| Compound | Space group | System | lab value | Method | Remark | Result |
|---|---|---|---|---|---|---|
| LiFeF6 | R-3 | - | - | r²SCAN | - | total magnetic moment per atom 0.38 μB per atom |
| monoclinic magnesium metagermanate (MgGeO3) | No. 11 | under uniaxial strain of +3% in the [010] direction | - | r2SCAN+D3(BJ) | - | electron effective mass 0.38 m_e |
| orthorhombic PbHg3S2Se2 | No. 25 | ordered variant in Aem2 | - | GGA-PBEsol | - | E_f -0.20 eV per atom |
| monoclinic C2H3AuClN | No. 11 | at 0.5 GPa | - | HSE06+D3 | - | electron effective mass 1.05 m_e |
| orthorhombic copper indium sulfide (CuInS2) | No. 39 | - | CuInS2 (I-42d): volume = 21.22 Å³/atom (diffraction) | MACE-MPA-0 (machine-learned potential) | - | mean atomic volume 21.9 Å³/atom |
| orthorhombic La2Pt | No. 62 | - | - | TPSS | doubtful: it includes the strain energy of another functional's geometry | E_f -0.74 eV per atom |
| Mg2In2O5 | P63/mmc | - | - | RS-DDH | - | theoretical Eg 3.61 eV |
| cubic tungsten carbide (WC) | No. 225 | with the lattice vectors of TaC | - | GGA-PBEsol | doubtful | average electron speed at the Fermi level 6.914 10⁵ m/s |
| monoclinic C10H10Br2O2 | No. 9 | at 2 GPa | - | LDA | doubtful | electron effective mass 2.93 m_e |
| D019 WCo3 | No. 194 | (0001) biaxial strain, ε = -1.2% | - | r²SCAN | - | total magnetic moment per atom 0.45 μB per atom |
| orthorhombic Fe3Ir3Co8 | No. 65 | - | - | GGA-PBEsol | - | mean atomic volume 11.4 Å³/atom |
| LaYP2 | R-3m | - | - | WC | - | D(E) averaged from about 0.2 eV below to about 0.2 eV above EF 0.120 states/eV per atom |
| Cs2SrS2O8 | R-3m | - | - | GGA-PBEsol | - | mean atomic volume 16.4 Å³/atom |
| orthorhombic TaPt2Ni | No. 59 | - | - | EAM (force field) | - | Voigt–Reuss–Hill shear modulus 49.77 GPa; VRH Young's modulus 138.1 GPa; Poisson's ratio (Hill) 0.387; polycrystalline longitudinal sound velocity 3.878 km/s; transverse wave speed cT in a polycrystalline solid 1.665 km/s; elastic Debye temperature θD 229.4 K |
| orthorhombic TiWPt2Al4 | No. 25 | (001) plane strained biaxially by -3%, remaining dimensions unchanged | - | GGA-PBEsol | - | D(E) averaged from about 0.2 eV below to about 0.2 eV above EF 0.495 states/eV per atom; strain energy Es 36.44 meV atom⁻¹; average in-plane stress (σxx + σyy)/2 (tensile > 0) -13.89 GPa |
| orthorhombic RuCo2NiPtAl5 | No. 38 | - | - | r²SCAN | - | D(E) averaged from about 0.2 eV below to about 0.2 eV above EF 0.420 states/eV per atom |